DFT results

| formula | symmetry | system | theory | atomic volume [A^3/atom] | experiment |
|---|---|---|---|---|---|
| AuCsF5 | C2/m, no. 12 | - | DFT-HSE06 | 19.7 | - |
| ordered Ga0.2Al0.8As | Imm2, no. 44 | - | DFT-PBEsol | 22.8 | - |
| InTi2C MAX phase | - | - | DFT-HSE06 | 14.8 | - |
| Mg4CuGa | I422 | - | DFT-HSE06 | 19.4 | - |
| AlNb | Fd-3m, no. 227 | - | DFT-r2SCAN | 16.6 | - |
| SiS2 | P3_221, no. 154 | - | DFT (LDA) | 20.2 | SiS2 (I-42d): volume = 21.34 Å³/atom (diffraction) |
| ordered In0.25Ga0.75P0.5As0.5 | P3m1, no. 156 | - | DFT-r2SCAN | 22.8 | - |
| ordered Mg0.25Cd0.5Hg0.25Se | P3m1, no. 156 | - | PET-MAD-S 1.6+D3(BJ) (machine-learned potential) | 28.0 | - |
| W4TaTi | Cmmm, no. 65 | - | PET-OMAD-S (machine-learned potential) | 16.0 | - |
| SiC | C2/m, no. 12 | - | DFT-r2SCAN | 10.8 | SiC (24-layer polytype, R3m): volume = 10.37 Å³/atom (diffraction) |
| MoSnS3Te | P3m1, no. 156 | - | r2SCAN+rVV10 | 22.0 | - |
| CdZn3O4 | P-43m | - | DFT-PBEsol | 12.7 | - |
| AlB4N5 | R3m, no. 160 | at 15 GPa | DFT-r2SCAN | 6.5 | - |
| IrCdNaH6 | F-43m, no. 216 | - | PET-OMat-S (machine-learned potential) | 9.6 | - |
| K4SeSO6 | P3m1, no. 156 | - | SevenNet-0 (machine-learned potential) | 19.6 | - |
| CoAsS4 | C2/m, no. 12 | - | r2SCAN+rVV10 | 18.1 | - |
| NiFe7 | Im-3m, no. 229 | - | DFT-HSE06 | 12.1 | - |
| SnW2SeS4Te | Cm, no. 8 | - | rVV10 | 22.8 | - |
| HgAg2SiO4 | Pmn2_1, no. 31 | - | DFT-PBEsol | 14.0 | - |
| Nb2CaO6 | C2/m, no. 12 | +1% biaxial strain in the (001) plane | DFT-r2SCAN | 13.9 | unstrained Nb2CaO6 (Pbcn): volume = 12.41 Å³/atom (diffraction) |
| CuRbSe | P-6m2, no. 187 | - | DFT-HSE06 | 26.6 | - |
| ordered Ga0.5In0.5S | R-3m, no. 166 | - | DFT-HSE06 | 21.0 | - |
| Al3Fe4Si | P4/mmm, no. 123 | - | HISS | 11.2 | - |
| ZrSr6O8 | Fm-3m, no. 225 | at 4 GPa | SCAN+rVV10 | 16.6 | - |
| chalcopyrite MgGeAs2 | - | at 4.5 GPa | DFT-r2SCAN | 23.1 | - |
| ordered Sc1.5Ga0.5YN3 | P-6m2, no. 187 | - | MACE-MPA-0 (machine-learned potential) | 14.5 | - |
| BaMgCO3F2 | P63/m | - | r2SCAN+D4 | 12.3 | - |
| CdIn2PbO6 | R-3 | - | DFT-r2SCAN | 14.2 | - |
| SnSrO3 | Cmcm, no. 63 | - | SevenNet-l3i5 (machine-learned potential) | 13.8 | SnSrO3 (Pnma): volume = 13.13 Å³/atom (diffraction) |
| MoHfSi | Ima2, no. 46 | - | DFT-PBEsol | 16.0 | - |
| SnRh2Y | I4/mmm, no. 139 | - | AM05 | 17.5 | - |
| ordered Cs0.5Rb1.5Te | P-4m2, no. 115 | - | DFT-r2SCAN | 54.2 | - |